Calculated properties

SCAN gives CsCl-type LiAu (space group Pm-3m) (1 + 1 superlattice) a density of states N(E) averaged over approximately E<sub>F</sub> ± 0.4 eV of 0.221 states/eV per atom. r2SCAN predicts that Y<sub>3</sub>PdLi<sub>2</sub> (space group P4/mmm) has a density of states N(E) averaged over approximately E<sub>F</sub> ± 0.4 eV of 0.884 states/eV per atom and a highest Γ-point phonon frequency of the simulation cell of 339.9 cm⁻¹. revTPSS gives MnReRh<sub>4</sub>Al<sub>6</sub> (space group I4/mmm) a density of states N(E) averaged over approximately E<sub>F</sub> ± 0.4 eV of 0.362 states/eV per atom, a degree of spin polarisation around E<sub>F</sub> of -27.01 % and a maximum site-projected spin moment of 2.861 μB. TPSS gives B19 TiNi (space group Pmma) (remark: doubtful: it relaxed to a cell whose proportions differ from the given one's by over 8%) a density of states N(E) averaged over approximately E<sub>F</sub> ± 0.4 eV of 1.104 states/eV per atom. r²SCAN+D3(BJ) gives Ti<sub>2</sub>Mo<sub>2</sub>S<sub>5</sub>Te<sub>3</sub> (space group P3m1) (+1.5% uniaxial strain along [1-100]) a density of states N(E) averaged over approximately E<sub>F</sub> ± 0.4 eV of 0.393 states/eV per atom, an elastic strain energy of 1.193 meV atom⁻¹ and a uniaxial stress (+ tensile, − compressive) of 1.440 GPa. SOGGA predicts that Ba2MgCa (space group Imm2) has a density of states N(E) averaged over approximately E<sub>F</sub> ± 0.4 eV of 1.062 states/eV per atom. v2-sregTM predicts that In<sub>5</sub>GaS<sub>8</sub> (space group I-4) (+1% uniaxial strain along [110]) has a density of states N(E) averaged over approximately E<sub>F</sub> ± 0.4 eV of 0.259 states/eV per atom. PBEsol gives Ni<sub>3</sub>PdO<sub>4</sub> (space group Fmmm) a density of states N(E) averaged over approximately E<sub>F</sub> ± 0.4 eV of 0.461 states/eV per atom, a polycrystalline shear modulus in the Voigt-Reuss-Hill approximation of 50.92 GPa, an isotropic Young's modulus in the Voigt–Reuss–Hill (VRH) scheme of 141.0 GPa, a highest Γ-point phonon frequency of the simulation cell of 648.5 cm⁻¹, a ΔH<sub>mix</sub> relative to PdO (P42/mmc) and NiO (P42/mmc) of 8.552 meV atom⁻¹ and a Voigt-Reuss-Hill Poisson ratio ν<sub>VRH</sub> of 0.384. r²SCAN+SOC predicts that Cd<sub>3</sub>Pt<sub>2</sub>Au (space group P4/mmm) has a density of states N(E) averaged over approximately E<sub>F</sub> ± 0.4 eV of 0.274 states/eV per atom. HSE06 gives LaPd<sub>2</sub>As<sub>2</sub> (space group Fmmm) a density of states N(E) averaged over approximately E<sub>F</sub> ± 0.4 eV of 0.236 states/eV per atom. optB88-vdW gives Hf<sub>3</sub>Ru<sub>2</sub>Ga (space group P4/mmm) a density of states N(E) averaged over approximately E<sub>F</sub> ± 0.4 eV of 0.628 states/eV per atom. HSE06 gives La10MgCd (space group I4/mmm) a density of states N(E) averaged over approximately E<sub>F</sub> ± 0.4 eV of 1.177 states/eV per atom. OFR2 gives Pt10InGa (space group C2/m) a density of states N(E) averaged over approximately E<sub>F</sub> ± 0.4 eV of 0.817 states/eV per atom and a ΔH<sub>mix</sub> relative to Pt<sub>5</sub>In (Cmmm) and Pt<sub>5</sub>Ga (Cmmm) of 7.368 meV atom⁻¹. HISS predicts that La4Ru4Si3Ge (space group I4mm) has a density of states N(E) averaged over approximately E<sub>F</sub> ± 0.4 eV of 0.540 states/eV per atom and a ΔH<sub>mix</sub> relative to LaRuGe (P4/nmm) and LaRuSi (P4/nmm) of 0.394 meV atom⁻¹. r²SCAN+rVV10 predicts that Ge<sub>3</sub>P<sub>4</sub> (space group Fd-3m) has a density of states N(E) averaged over approximately E<sub>F</sub> ± 0.4 eV of 0.452 states/eV per atom. r²SCAN+rVV10 predicts that eta-manganese(II) nitride (+3% biaxial strain in the (001) plane, other dimensions held) has a density of states N(E) averaged over approximately E<sub>F</sub> ± 0.4 eV of 0.268 states/eV per atom, a maximum site-projected spin moment of 3.637 μB, an elastic strain energy of 18.63 meV atom⁻¹ and an average in-plane stress (σ<sub>xx</sub> + σ<sub>yy</sub>)/2 (tensile > 0) of 9.085 GPa. Measurements on unstrained Mn3N2 (I4/mmm) find an ordered moment of 3.4 μB (for Mn, 11 K, neutron powder diffraction).